Computed values

[DFT-PBEsol] Ni2CuSn in I4/mmm, tetragonal, +1% biaxial strain in the (001) plane: volume = 12.8 Å³/atom [observed: unstrained Ni2CuSn (Fm-3m): volume 13.05 Å³/atom (diffraction)]
[HSE12] Sc6Sn2N in Fm-3m, cubic: volume = 20.0 Å³/atom
[CHGNet 0.3.0 (machine-learned potential)] Au5Sn in R32, rhombohedral, +0.75% uniaxial strain along [0001]: volume = 19.1 Å³/atom [observed: unstrained Au5Sn (R32): volume 17.88 Å³/atom (diffraction)]
[DFT (LDA)] Ca2MgNSb in P4/mmm, tetragonal: volume = 19.7 Å³/atom
[DFT-r2SCAN] Au2SiSb in R3m, rhombohedral: volume = 20.8 Å³/atom
[optB88-vdW] CuC2N3 in Cmcm, orthorhombic: volume = 12.8 Å³/atom
[PET-MAD-S 1.6 (machine-learned potential)] hexagonal-diamond Ge in P63/mmc, hexagonal: volume = 23.0 Å³/atom [observed: Ge (Fd-3m): volume 22.63 Å³/atom (298 K, diffraction)]
[vdW-DF-cx] CaAg5 in F-43m: volume = 19.4 Å³/atom
[PET-MAD-S 1.6 (machine-learned potential)] Sr4Sc4In3Ga in I4mm: volume = 31.4 Å³/atom
[MACE-MPA-0 (machine-learned potential)] Rb2BiIO6 in Fm-3m, cubic: volume = 15.9 Å³/atom
[optB86b-vdW] YZrAs in P4/nmm, tetragonal: volume = 22.0 Å³/atom
[MACE-MPA-0 (machine-learned potential)] Li2TiN2 in P-3m1, trigonal: volume = 9.0 Å³/atom
[AM05] Sc2O2S in P-3m1: volume = 13.3 Å³/atom [observed: Sc2O2S (P63/mmc): volume 13.43 Å³/atom (diffraction)]
[DFT (LDA)] SnSi3 in Cmcm, orthorhombic, -1% biaxial strain in the (001) plane: volume = 22.2 Å³/atom
[DFT-r2SCAN] BaNiCuSi in P-6m2, hexagonal: volume = 20.4 Å³/atom
[DFT (LDA)] TiGeO4 in Cmmm, orthorhombic: volume = 9.7 Å³/atom
[PET-OMat-S (machine-learned potential)] ScCu2Ga3 in P6/mmm, hexagonal: volume = 15.9 Å³/atom
[DFT (LDA)] Rb2KTcO4 in I-4, tetragonal: volume = 18.5 Å³/atom
[Stillinger-Weber (force field)] Zn2SSe in P3m1, trigonal, at 1 GPa: volume = 21.2 Å³/atom
[PET-MAD-S 1.6 (machine-learned potential)] Zn3MoO6 in R3, rhombohedral, +1% biaxial strain in the (0001) plane: volume = 11.0 Å³/atom
[CHGNet 0.3.0 (machine-learned potential)] Cd2ZnS3 in P3m1, trigonal: volume = 24.2 Å³/atom
[PET-MAD-S 1.6 (machine-learned potential)] SrBi2O6 in P-31m, +3% biaxial strain in the (10-10) plane: volume = 16.6 Å³/atom [observed: unstrained SrBi2O6 (P-31m): volume 15.77 Å³/atom (diffraction)]
[DFT-PBEsol] ScAlB2N4 in Pm: volume = 8.8 Å³/atom
[PET-OMAD-S+D3(BJ) (machine-learned potential)] 2H-ZnSe: volume = 21.7 Å³/atom [observed: volume 22.39 Å³/atom (diffraction)]